DFT results

Calculations on Co substituting for Mg in post-perovskite MgGeO3 (Cmcm) (1 in 6) with DD-PBE0 yield a calculated maximum gap around the Fermi energy of 5.116 eV, a calculated E_LUMO − E_HOMO of 5.116 eV, a cell spin magnetic moment of 3 Bohr magnetons and a highest spin moment of any atom of 2.670 Bohr magnetons. Experimentally, undoped MgGeO3 (Pbca) has an optical gap of 5.68 eV (polycrystal, 295 K, diffuse reflectance).